Computed values

(10-10) 2H-gallium phosphide surface, 16.8 Å thick film by revPBE => calculated minimum direct band gap 1.611 eV [experiment: GaP (P63mc): band gap = 2.19 eV (nanostructure, film, 10 K, photoluminescence excitation)]